DFT results

formula	space group	experimental value	method	volume [Å^3/atom]
Rb5Rh2O6	C2/c	-	r2SCAN	21.4
La3ScS6	Pnnm	-	r2SCAN	23.7
SrNiH4	Cmcm	-	r2SCAN	9.8
BaICl	Pnma	-	r2SCAN+rVV10	34.3
UNi2K2Se4	P-1	-	r2SCAN	24.6
Sn3La3Ca2	P6_3/mcm	-	r2SCAN	33.5
PtNi2V	I4/mmm	-	r2SCAN	12.2
Cs2KVBr6	Fm-3m	-	r2SCAN+U+rVV10	35.1
HfCe2GeN5	Cmc2_1	-	r2SCAN	13.1
AlAg2Mg	P4/mmm	-	r2SCAN	17.0
Al5Co	I4/mcm	-	r2SCAN	15.3
Cu3Sc	Pmmn	-	r2SCAN	13.9
NiV5(PO4)6	P1	-	r2SCAN+U	11.8
cubic perovskite lead metagermanate	-	PbGeO3 (R-3): volume 17.08 Å³/atom (293 K, diffraction)	r2SCAN	11.3
ZnIr3Sc2Si4	P-4m2	-	r2SCAN	15.8
ZnCo5Sc2B2	P4/mbm	-	r2SCAN	11.1
PbFCl-type calcium fluorobromide	-	-	r2SCAN+rVV10	19.8
In5GaS8	I-4	-	r2SCAN	23.4
SrSnN	P4/nmm	-	r2SCAN	21.2
Sc3CBi	Pm-3m	-	r2SCAN	19.0
ZrCuTlSe3	Cmcm	-	r2SCAN	24.1
Be12Pt	I4/mmm	-	r2SCAN	8.4
YFeNiGe2	I-4m2	-	r2SCAN	16.3
NpInCl5	C2/c	-	r2SCAN+U	34.6
Cs5AuP2	P63/mmc	-	r2SCAN+rVV10	39.4
In11Cu9Se20	I-4	-	r2SCAN+rVV10	25.0
Cu2Ag5	C2/m	-	r2SCAN	15.6
HgK2I3Br	Ama2	-	r2SCAN+rVV10	39.5
Mn8Fe3N8	C2/m	-	r2SCAN	10.1
Al4IrY	Cmcm	-	r2SCAN	18.2
Zn2Pd3Zr3	P6_3/mcm	-	r2SCAN	17.7
Zr3Al5	Cmcm	-	r2SCAN	18.3